Computed values

A sheet of hafnium disulfide was studied in HSE06@PBE, where its calculated bandgap equals 2.25 eV.
cubic tungsten trioxide (space group Pm-3m) (-3% uniaxial strain along [001]) was studied in GW (G0W0 from PBE), where its calculated bandgap equals 0.86 eV. As measured, unstrained WO3 (phase not stated) has a band gap of 2.8 eV (indirect, approximate).
NbRuB (space group P-62m) (+3% uniaxial strain along [11-20]) was studied in GGA-PBE, where its calculated bandgap equals 0.00 eV. When unstrained NbRuB (Pmma) is measured, the band gap is 0 eV (a metal, no gap).
Within r²SCAN, trigonal CuGaSSe (space group P3m1) is found to have a calculated bandgap of 0.00 eV. As measured, CuGaSSe (I-42d) has an optical gap of 1.92 eV (absorption).
tetragonal titanium dioxide (space group P4<sub>2</sub>/nmc) (on the lattice of ZrO2) was studied in AM05, where its calculated bandgap equals 1.67 eV. In experiments on unstrained TiO2 (phase not stated), the band gap is 3.03 eV (0 K, direct).
tetragonal BaSrZr<sub>2</sub>O<sub>6</sub> (space group P4/mmm) was studied in HSE, where its calculated bandgap equals 4.80 eV.
tetragonal AuReO<sub>4</sub> (space group I4<sub>1</sub>/a) was studied in LDA, where its calculated bandgap equals 0.80 eV.
Ge4SSe2Te (space group Pm) was studied in HSE06@PBE, where its calculated bandgap equals 0.83 eV.
Within GGA-PBEsol, a sheet of SnZnS2 (on the lattice of SnZnSe2) is found to have a calculated bandgap of 1.15 eV.
Within GGA-PBEsol, RbYMo2O6 (space group P4/mmm) (on the lattice of RbYV2O6) is found to have a calculated bandgap of 0.00 eV.
Within r²SCAN, Li2AgPb (space group F-43m) is found to have a calculated bandgap of 0.00 eV.
Within r²SCAN, Mg2Pb (space group Fm-3m) (at 2 GPa) is found to have a calculated bandgap of 0.24 eV.
Within HSE06@PBE, tetragonal calcium tungstate (space group I4<sub>1</sub>/a) (-1% biaxial strain in the (001) plane) is found to have a calculated bandgap of 5.83 eV.
tetragonal BaCaZr<sub>2</sub>O<sub>6</sub> (space group P4/mmm) was studied in HSE06@PBE, where its calculated bandgap equals 5.09 eV.
clinocervantite (antimony tetroxide) (+1.5% uniaxial strain along [100]) was studied in AM05, where its calculated bandgap equals 2.21 eV. Measurements on unstrained SbO2 (Pna21) find a band gap of 3.26 eV (powder, UV-vis absorption at room temperature).
HfZrS2TeSe (space group Pm) (-3.6% biaxial strain in the (001) plane, other dimensions held) was studied in HSE, where its calculated bandgap equals 0.00 eV.
B4 zinc oxide (+1.5% biaxial strain in the (0001) plane) was studied in HSE06@PBE, where its calculated bandgap equals 2.44 eV. Measurements on unstrained ZnO (P63mc) find a band gap of 3.4 eV (298 K).
Within GGA-PBE, AgCuAl2 (space group P-3m1) is found to have a calculated bandgap of 0.00 eV.
Within r2SCAN+D3(BJ), hexagonal MoSTe (space group P6<sub>3</sub>mc) is found to have a calculated bandgap of 0.59 eV.
Within LAK, trigonal InAl<sub>7</sub>N<sub>8</sub> (space group P3m1) is found to have a calculated bandgap of 2.11 eV.
Within GGA-PBE, orthorhombic BaSrHfZrO<sub>6</sub> (space group Pmmm) (-0.5% uniaxial strain along [001]) is found to have a calculated bandgap of 3.52 eV.
Ca6PBiCl6 (space group P4/mmm) was studied in HSE06@PBE, where its calculated bandgap equals 2.73 eV.
Within GGA-PBE, La3ScO6 (space group R-3) (-0.5% biaxial strain in the (11-20) plane) is found to have a calculated bandgap of 4.08 eV.
Within r2SCAN0, Y2HfTiO7 (space group Cm) (at 10 GPa) is found to have a calculated bandgap of 5.69 eV.
Within r²SCAN, trigonal YAl<sub>5</sub>N<sub>6</sub> (space group P-3m1) (on the lattice of YGa5N6) is found to have a calculated bandgap of 0.97 eV.
Within PBE0@PBE, monoclinic aluminum sulfide (space group Cc) (-1.5% biaxial strain in the (001) plane) is found to have a calculated bandgap of 4.59 eV. Experiment gives unstrained Al2S3 (P61) a band gap of 4.1 eV.
Within HSE, Al3PAsSb (space group Imm2) is found to have a calculated bandgap of 1.72 eV.
ScN (space group F-43m) (on the lattice of GaN) was studied in GGA-PBEsol, where its calculated bandgap equals 2.24 eV. In experiments on unstrained ScN (Fm-3m), the band gap is 0.9 eV.
Within BLYP, orthorhombic Ni<sub>3</sub>Cu (space group Cmmm) is found to have a calculated bandgap of 0.00 eV.
zinc-blende aluminum phosphide (space group F-43m) (+1.6% biaxial strain in the (110) plane, other dimensions held) was studied in PBE0, where its calculated bandgap equals 3.08 eV. In experiments on unstrained AlP (F-43m), the band gap is 2.5 eV (0 K).
Ga2AlBP4 (space group Pm) was studied in RPBE, where its calculated bandgap equals 0.81 eV.
monoclinic niobium pentoxide (space group P2/m) was studied in LDA, where its calculated bandgap equals 1.62 eV. When it is measured, the band gap is 3.1 eV (monoclinic, powder, diffuse reflectance spectroscopy).